{"formula": "Ba2CuAu", "sg": "R3m", "xc": "GGA-PBEsol", "mean atomic volume [Å³/atom]": 36.0}
{"formula": "MgTaCu4", "sg": "F-43m", "xc": "r²SCAN+SOC", "mean atomic volume [Å³/atom]": 13.5}
{"formula": "YScIn2N4", "sg": "P4/mmm, no. 123", "case": "(001) biaxial strain, ε = +1.2%", "xc": "HSE", "theoretical minimum vertical band gap [eV]": 1.091, "strain energy [meV atom⁻¹]": 3.846, "avg. in-plane stress (+ = tension) [GPa]": 3.877}
{"formula": "CuGeP2", "sg": "I-42d, no. 122", "xc": "GGA-PBEsol", "lowest optical phonon frequency at Γ (imaginary shown as negative) [cm-1]": 97.22, "ab-plane electron-phonon resistivity at 300 K [uOhm cm]": 31.05, "phonon resistivity ρ_ph parallel to c at T = 300 K [uOhm cm]": 26.60, "e-ph coupling constant": 0.571, "electron mean free path (EMFP) at 300 K [nm]": 5.455}
{"formula": "ZnSnBi2", "sg": "I-42d, no. 122", "case": "+1.5% [001] uniaxial strain, lateral dimensions fixed", "xc": "PET-OMat-S (machine-learned potential)", "lowest optical phonon frequency at Γ (imaginary shown as negative) [cm-1]": 32.92}
{"formula": "BaPbS2", "sg": "R-3m, no. 166", "xc": "GGA-PBEsol", "one-third of the trace of the high-frequency dielectric tensor": 7.651, "directionally averaged long-wavelength refractive index": 2.766, "double refraction (n_e − n_o)": -0.178}
{"formula": "CuAlGaS3Br", "sg": "Cm, no. 8", "xc": "DD-PBE0", "theoretical band gap [eV]": 2.66}
{"formula": "lithium indium disulfide", "sg": "P-4m2, no. 115", "xc": "HSE", "theoretical minimum vertical band gap [eV]": 3.001, "direction-averaged hole mass m_h (harmonic mean) [m0]": 0.638, "experiment": "LiInS2 (Pna21): band gap 3.56 eV (295 K, optical transmittance)"}
{"formula": "Pb2HfSnO6", "sg": "R3", "xc": "GGA-PBEsol", "formation enthalpy [eV per atom]": -1.99}
{"formula": "CaYCu4", "sg": "F-43m, no. 216", "xc": "MACE-MPA-0 (machine-learned potential)", "longitudinal sound speed in the polycrystalline material [km s⁻¹]": 4.131, "polycrystalline transverse sound velocity [km s⁻¹]": 2.030, "Debye temperature derived from elastic moduli [K]": 261.5}
{"formula": "Sr2N2Cl", "sg": "C2/c, no. 15", "xc": "HSE", "remark": "without LO-TO splitting", "highest phonon wavenumber at q = 0 (without LO–TO splitting) [cm-1]": 1312}
{"formula": "MgZnS2", "sg": "I-42d, no. 122", "case": "under 4 GPa pressure", "xc": "HSE", "theoretical band gap [eV]": 4.20}
{"formula": "RbAgH3", "sg": "I4/mmm", "xc": "PET-OMat-S (machine-learned potential)", "incompressibility [GPa]": 12}
{"formula": "CaSnSeO6", "sg": "P312, no. 149", "xc": "r²SCAN", "mean atomic volume [Å³/atom]": 12.6}
{"formula": "PdBaAs", "sg": "P-6m2, no. 187", "xc": "PET-OMAD-S (machine-learned potential)", "formation enthalpy [eV per atom]": -0.91}
{"formula": "YAu2Ga3", "sg": "P6/mmm, no. 191", "xc": "GGA-PBEsol", "ρ_0λ within the basal plane [10⁻¹⁶ Ω m²]": 12.97, "c-axis resistivity–mean free path product [10⁻¹⁶ Ω m²]": 13.55, "ν_H": 0.377, "longitudinal sound speed in the polycrystalline material [km s⁻¹]": 3.669, "polycrystalline transverse sound velocity [km s⁻¹]": 1.631, "Debye temperature derived from elastic moduli [K]": 207.4}
{"formula": "Li2AgPS4", "sg": "I-42m, no. 121", "xc": "GGA-PBEsol", "effective mass of electrons [m0]": 0.59}
{"formula": "Ni2AuSn", "sg": "Cmcm, no. 63", "xc": "MACE-MPA-0 (machine-learned potential)", "mean atomic volume [Å³/atom]": 14.8}
{"formula": "Li2AcBSe4", "sg": "I-42m", "xc": "PET-OMat-S+D3(BJ) (machine-learned potential)", "mean atomic volume [Å³/atom]": 20.7}
{"formula": "HfSnO4", "sg": "P2_1/m, no. 11", "xc": "PET-OMAD-S (machine-learned potential)", "arithmetic mean of the Voigt and Reuss shear moduli [GPa]": 63.15, "E_Hill [GPa]": 166.6, "ν_H": 0.319, "longitudinal sound speed in the polycrystalline material [km s⁻¹]": 5.210, "polycrystalline transverse sound velocity [km s⁻¹]": 2.688, "Debye temperature derived from elastic moduli [K]": 397.7}
{"formula": "ZrNbZn6", "sg": "P4/mmm", "xc": "r²SCAN", "formation enthalpy [eV per atom]": -0.24}
{"formula": "SiGe3N4O2", "sg": "P1, no. 1", "xc": "HSE", "remark": "doubtful: it includes the strain energy of another functional's geometry", "Si2N2O–Ge2N2O mixing energy (Cmc21 endmembers as reference) [meV atom⁻¹]": 1.560}
{"formula": "YNiP2", "sg": "I-4m2", "xc": "GGA-PBEsol", "N(E) within ~0.2 eV of E_F [states/eV per atom]": 0.315, "Fermi velocity averaged over the Fermi surface [10⁵ m/s]": 6.051, "arithmetic mean of the Voigt and Reuss shear moduli [GPa]": 86.18, "E_Hill [GPa]": 212.8, "C11 [GPa]": 226.0, "C12 [GPa]": 91.77}
{"formula": "CsCl-type PdLi", "xc": "BEEF-vdW", "remark": "without LO-TO splitting", "highest phonon wavenumber at q = 0 (without LO–TO splitting) [cm-1]": 314}